compound  symmetry  system  theory  remark  theoretical smallest direct gap [eV]  experiment
GeSSe  -  isolated sheet, biaxially strained in plane by -1.5%  revPBE  doubtful: the gap is so narrow that the bands may be crossed or inverted  0.755  -
orthorhombic lithium magnesium nitride  -  -  PBE  -  2.377  LiMgN (alloy, Fm-3m): band gap 3.3 eV
AlGa3O6  Cm  +0.75% biaxial strain in the (001) plane  HSE06@PBE  -  4.419  Al0.5Ga1.5O3 (alloy, monoclinic beta, C2/m): band gap 5.15 eV (film, XPS energy loss onset)
Sn₂GeSiO₈  Cmmm  under uniaxial strain of +2.4% in the [001] direction, other dimensions fixed  r2SCAN  -  1.813  -
Ga₂Al₂AsP₃  Fmm2  -  HSE06@PBE  -  2.247  -
W3MoSe8  P-6m2  +3% uniaxial strain along [11-20], other dimensions held  GFN1-xTB (tight binding)  -  1.147  -
CdMgBr2I2  Pmm2  +1.2% shear strain between [010] and [001]  PBE+D3(BJ)  -  2.409  -
Zn₃CdF₈  Pm-3m  -  GW (G₀W₀@PBE)  -  5.692  -
cotunnite-type barium dihydride  -  -  HSE06  -  4.379  -
CuGaAsCl  I2₁2₁2₁  (100) in-plane biaxial strain of -2.4%  PBE  -  0.438  -
ZnTlGaO₄  R3m  pressurized to 1.5 GPa  WC  -  0.463  -
Ga6NP5  C222  +2.4% biaxial strain in the (001) plane  LDA  -  0.459  -
beta-antimony dioxide  -  -  HSE06@PBE  -  3.348  SbO2 (Pna21): band gap 3.26 eV (powder, UV-vis absorption at room temperature)
hexagonal cadmium(II) telluride  P6₃mc  (0001) in-plane biaxial strain of -0.8%  HSE06@PBE  -  1.533  CdTe (P63mc): band gap 1.47 eV (film, UV-Vis absorption)
KCaZrTaO₆  F-43m  -  HSE06  -  4.266  -
WMoO₆  P2₁/m  -  r2SCAN  -  2.544  -
LiBiHf2O6  R3  -  r2SCAN  -  3.529  -
potassium metaniobate (KNbO₃)  Amm2  shear strain of +2.25% between the [100] and [010] directions  GW (G₀W₀@PBE)  -  4.059  -
Zn₃S₂Se  Imm2  -  GLLB-SC  -  3.106  -
Al₂GeSiO₇  Cm  -  HSE06@PBE  -  5.585  -
HfSnO₄  Cmmm  -  PBE  -  2.152  -
Cd₄SiS₆  Cc  -  PW91  -  1.565  band gap 2.75 eV (monoclinic)
demicheleite-(Br) (bismuth thiobromide)  Pnma  (100)-plane biaxial strain: -4.5%, cell clamped out of plane  HSE06@PBE  -  2.663  BiSBr (Pnma): smallest direct gap 2.25 eV (nanostructure, optical absorption)
wurtzite GaP  P63mc  -  B3LYP  -  2.448  GaP (P63mc): band gap 2.19 eV (nanostructure, film, 10 K, photoluminescence excitation)